DFT results

ordered Cs$_{0.5}$K$_{0.5}$HO (P1, #1) was studied in LDA, where its volume equals 14.4 Å³ per atom.
Within LDA, Ag2GeTe2Se (Cmc21) is found to have a volume of 27.9 Å³ per atom.
Sc2Bi3Sb3S12 (R3) was studied in PBEsol, where its volume equals 25.2 Å³ per atom.
Within N12, CNZr$_2$ (P3m1, #156) is found to have a volume of 12.1 Å³ per atom.
LuB6 (Pm-3m) was studied in rev-vdW-DF2, where its volume equals 9.6 Å³ per atom.
O$_2$TeY$_2$ (I4/mmm, #139) (at 2.5 gigapascals) was studied in HSE06, where its volume equals 18.5 Å³ per atom.
When MgTe (P63mc) is measured, the volume is 32.42 Å³/atom (diffraction). zincblende MgTe was studied in HISS, where its volume equals 33.6 Å³ per atom.
Measurements on As2BaCu4 (R-3m) find a volume of 18.09 Å³/atom (diffraction). As$_2$BaCu$_4$ (R-3m, #166) was studied in AM05, where its volume equals 17.5 Å³ per atom.
HfTiNS (R3m) was studied in MACE-MPA-0 (machine-learned potential), where its volume equals 13.3 Å³ per atom.
In the lab, unstrained Gd2O3 (Ia-3) shows a volume of 15.70 Å³/atom (diffraction). Within HISS, A-Gd$_2$O$_3$ (-3.6% equibiaxial strain in (10-10)) is found to have a volume of 13.8 Å³ per atom.
Mo$_5$TaZr$_2$ (I4/mmm, #139) was studied in PBEsol, where its volume equals 16.8 Å³ per atom.
Within HISS, MnSi$_2$ (P6$_4$22, #181) (remark: doubtful) is found to have a volume of 13.5 Å³ per atom.
Within BEEF-vdW, C$_2$TaV (P4mm, #99) is found to have a volume of 10.3 Å³ per atom.
Within PBEsol, AuCsMgTe$_2$ (Cmme, #67) is found to have a volume of 34.4 Å³ per atom.
When AuIn2 (Fm-3m) is measured, the volume is 22.91 Å³/atom (diffraction). Within PBEsol, fluorite-type AuIn$_2$ is found to have a volume of 23.4 Å³ per atom.
BiSb3S4TeSe (Cm) was studied in r2SCAN+D3(BJ), where its volume equals 27.1 Å³ per atom.
Within optPBE-vdW, CuFePdPt (F222, #22) is found to have a volume of 14.1 Å³ per atom.
Within optB88-vdW, InSc$_2$Zr (P4/mmm, #123) is found to have a volume of 22.9 Å³ per atom.
LaOH (R-3m) was studied in PBEsol, where its volume equals 15.3 Å³ per atom.
CdRhPdZn (F-43m) was studied in LDA, where its volume equals 14.4 Å³ per atom.
Within PET-MAD-S 1.6 (machine-learned potential), Al$_2$S$_2$Se (I4$_1$md, #109) is found to have a volume of 24.6 Å³ per atom.
Within LDA, TeSe2 (C2/m) (-4.5% biaxial strain in the (100) plane) is found to have a volume of 29.2 Å³ per atom.
AgBiBr$_6$Li$_2$ (R3, #146) was studied in MACE-MPA-0 (machine-learned potential), where its volume equals 29.1 Å³ per atom.
Within r2SCAN, ordered In$_{0.5}$Ga$_{0.5}$P$_{0.75}$Sb$_{0.25}$ (Cmm2, #35) is found to have a volume of 25.0 Å³ per atom.
Br$_6$GeRbSb (P312, #149) (-1% [0001] uniaxial strain) was studied in optB88-vdW (remark: doubtful: it relaxed to a cell whose proportions differ from the given one's by over 8%), where its volume equals 37.2 Å³ per atom.
Within MS-PBEl, InIr$_2$Y$_2$ (Immm, #71) (-3% equibiaxial strain in (100)) is found to have a volume of 20.8 Å³ per atom.
GeSi3 (P-6m2) (-1% biaxial strain in the (0001) plane) was studied in GFN1-xTB (tight binding), where its volume equals 22.2 Å³ per atom.
BaMg4GeSi2 (P4/mmm) was studied in PET-OMat-S (machine-learned potential), where its volume equals 23.3 Å³ per atom.
Within BEEF-vdW, stannite Ag$_2$S$_4$SnZn (+1.5% equibiaxial strain in (001)) is found to have a volume of 24.4 Å³ per atom.
Within r2SCAN, BHfInTi$_2$ (P4/mmm, #123) is found to have a volume of 17.2 Å³ per atom.
Sc6Pd4AlIn (I4/mmm) was studied in r2SCAN+rVV10, where its volume equals 18.7 Å³ per atom.
Within LDA, Ga$_4$NbZr (F-43m, #216) is found to have a volume of 15.5 Å³ per atom.